Simulation summary

zinc blende boron phosphide by AM05 -> volume per atom 11.8 Å³/atom [measured: volume = 11.68 Å³/atom (diffraction)]
Sc₂Co₂MnFeGe₄ (C222) by MACE-MPA-0 (machine-learned potential) (remark: not the ground state) -> volume per atom 15.1 Å³/atom
NbS₂ (niobium disulfide) (P6₃/mmc) by r²SCAN+D3(BJ) -> volume per atom 19.1 Å³/atom
Hf₃TiO₈ (hafnium titanium oxide) (I4̄2m) by DFT-PBEsol -> volume per atom 10.8 Å³/atom